Computed values

We ran DD-r2SCANH with spin-orbit coupling on CuHgSeI in #55 and found that its calculated band gap is 1.88 eV.

We ran r²SCAN on W₆Ni₇ in #166 and found that its density is 15.24 g/cm³, its energy above competing phases is 59 meV/atom, its cohesive energy is 6.17 eV/atom and its states at Fermi level is 0.93 per eV per atom.

We ran Boltzmann equation in r2SCAN+rVV10, with Be's mass set to 65.4 on chalcopyrite BeSiAs₂ (temperature: 300, mass of: Be, mass: 65.4) and found that its share of the lattice thermal conductivity that is tunnelling between modes at 300 K by the Boltzmann equation in r2SCAN, with one element's mass changed is 0.51 %, its share of the heat-carrying phonons' scattering that is by four-phonon collisions at 300 K by the Boltzmann equation in r2SCAN, with one element's mass changed is 7.0 %, its free path beyond which half of the heat is carried at 300 K by the Boltzmann equation in r2SCAN, with one element's mass changed is 234.2 nm, its lattice thermal conductivity along a at 300 K by the Boltzmann equation in r2SCAN, with one element's mass changed is 47.21 W/(m K), its lattice thermal conductivity along b at 300 K by the Boltzmann equation in r2SCAN, with one element's mass changed is 47.21 W/(m K) and its lattice thermal conductivity along c at 300 K by the Boltzmann equation in r2SCAN, with one element's mass changed is 44.64 W/(m K).

Experiment gives Sr4Ti3O10 (I4/mmm) a band gap of 3.39 eV (film, 49.3 nm, in the basal plane, ellipsometry and reflectivity). When Sr₄Ti₃O₁₀ in #139 is calculated with HSE06, the calculated least direct gap is 3.71 eV and the calculated band gap with spin-orbit coupling is 3.36 eV.

When ZnMoN₂ in #186 (gap: own, wavelength: 589, thickness: 500) is calculated with r2SCAN with independent particles and r2SCANh's gap, the spread of the onset of absorption between polarisations is 0.41 eV, the absorption coefficient at 589 nm is 2.32 per μm, the limiting solar efficiency of a film 500 nm thick is 3.1 % and the electronic permittivity by independent particles is 11.72.

Experiment gives CaTe (B1, Fm-3m) a density of 4.33 g/cm³. Experiment gives CaTe (Fm-3m) a cohesive energy of 662 kJ/mol (heats of formation). We ran r2SCAN+rVV10 on zinc-blende calcium telluride and found that its density is 3.19 g/cm³, its energy above competing phases is 330 meV/atom and its cohesive energy is 3.96 eV/atom.

When Mg₂SnGeP₄ in #82 is calculated with Boltzmann equation in r2SCAN, the share of the lattice thermal conductivity that is tunnelling between modes at 300 K by the Boltzmann equation in r2SCAN is 0.57 %, the ratio of the best direction's lattice thermal conductivity to the worst's at 300 K by the Boltzmann equation in r2SCAN is 1.09, the lattice thermal conductivity in r2SCAN at 300 K in the worst direction is 17.7 W/(m K), the mean width of the phonons, as a share of their frequency, at 300 K by the Boltzmann equation in r2SCAN is 0.72 % and the mean lattice thermal conductivity at 300 K by the Boltzmann equation in r2SCAN is 18.29 W/(m K).

We ran r²SCAN on a (101)-oriented chalcopyrite lithium indium telluride surface and found that its surface energy is 0.36 J/m².

When Ti₂MnB₂ in #127 is calculated with r2SCAN+DMFT at 600 K with a fixed double counting, paramagnetic, from the conductivity under 0.5 eV, the plasma energy of the conductivity under 0.5 eV by DMFT is 3.68 eV.

When Ba₅Ti₂N₆ in #2 is calculated with BSE on r2SCAN, the linear dichroism of the N K edge is 1.91 Mb and the depth of the N K edge's first peak under the conduction band by the Bethe-Salpeter equation is -0.5 eV.

When CdBeSe₂ in #122 is calculated with HSE06, the calculated band gap is 2.78 eV.

When the (100) surface of Sc2Zr2Co2In5 in Pbam is calculated with r²SCAN, the work function is 4.15 eV.

When Pd₃Te₄ in #166 is calculated with Ziman's formula (on r2SCAN's electron-phonon coupling, with PBEsol's spin-orbit correction), the rise of the phonon-limited resistivity with temperature at 300 K in r2SCAN, with any correction for spin-orbit coupling is 0.345 % per K.

When Ni₄V₂O₉ in #165 is calculated with r2SCAN+U, the free path beyond which half of the heat is carried at 300 K by the Boltzmann equation in r2SCAN+U is 40.1 nm and the share of the heat-carrying phonons' scattering that is by four-phonon collisions at 300 K by the Boltzmann equation in r2SCAN+U is 9.5 %.

We ran r2SCAN+rVV10 on Sb₄As₃ in #166 and found that its formation energy is 0.01 eV per atom.

Measurements on Zr5Sn3 (P63/mcm) find a band gap of 0 eV (a metal, no gap). We ran PBEsol on Zr5Sn3 in P63/mcm and found that its calculated band gap is 0.00 eV.

When Sn8Te7S in R3m is calculated with HSE06, the calculated band gap is 0.00 eV.

When Zn₂TeS in #160 is calculated with Boltzmann equation in r2SCAN+rVV10, the share of the lattice thermal conductivity that is tunnelling between modes at 300 K by the Boltzmann equation in r2SCAN is 0.82 %, the ratio of the best direction's lattice thermal conductivity to the worst's at 300 K by the Boltzmann equation in r2SCAN is 1.14, the lattice thermal conductivity in its worst direction at 300 K by the Boltzmann equation in r2SCAN is 9.54 W/(m K), the mean width of the phonons, as a share of their frequency, at 300 K by the Boltzmann equation in r2SCAN is 2.19 %, the mean lattice thermal conductivity at 300 K by the Boltzmann equation in r2SCAN is 10.41 W/(m K) and the mean lattice thermal conductivity in r2SCAN with dispersion forces at 300 K in grains of 20 nm is 2.51 W/(m K).

We ran r²SCAN on Y2Sc3Rh2 in C2/m and found that its formation energy is -0.60 eV per atom.

When Mg₄CdSe₅ in #82 (temperature: 300, mass of: Mg, mass: 112.4) is calculated with Boltzmann equation in r2SCAN+rVV10, with Mg's mass set to 112.4, the mean lattice thermal conductivity at 300 K by the Boltzmann equation in r2SCAN, with one element's mass changed is 10.12 W/(m K), the lattice thermal conductivity in its best direction at 300 K by the Boltzmann equation in r2SCAN, with one element's mass changed is 10.48 W/(m K), the lattice thermal conductivity in its worst direction at 300 K by the Boltzmann equation in r2SCAN, with one element's mass changed is 9.40 W/(m K), the ratio of the best direction's lattice thermal conductivity to the worst's at 300 K by the Boltzmann equation in r2SCAN, with one element's mass changed is 1.11, the mean lattice thermal conductivity with one isotope of each element at 300 K by the Boltzmann equation in r2SCAN, with one element's mass changed is 10.50 W/(m K) and the mean width of the phonons, as a share of their frequency, at 300 K by the Boltzmann equation in r2SCAN, with one element's mass changed is 1.58 %.

When Sb₃O₄Cl in #13 is calculated with r2SCAN+rVV10, the net magnetic moment is 0.00 μB per atom.

When chalcopyrite MgSnAs₂ in #122 is calculated with r²SCAN, the volume is 27.6 Å³ per atom.

When Cu₂Ga₂Te₃S in #5 is calculated with r²SCAN, the density is 5.68 g/cm³, the energy above competing phases is 30 meV/atom and the cohesive energy is 3.31 eV/atom.

We ran Boltzmann equation in the hybrid HSE06 on ErBiO₃ in #62 (temperature: 300) and found that its mean lattice thermal conductivity at 300 K by the Boltzmann equation in HSE06 is 4.88 W/(m K), its lattice thermal conductivity in its worst direction at 300 K by the Boltzmann equation in HSE06 is 4.62 W/(m K), its ratio of the best direction's lattice thermal conductivity to the worst's at 300 K by the Boltzmann equation in HSE06 is 1.14, its mean width of the phonons, as a share of their frequency, at 300 K by the Boltzmann equation in HSE06 is 2.43 % and its share of the lattice thermal conductivity that is tunnelling between modes at 300 K by the Boltzmann equation in HSE06 is 7.61 %.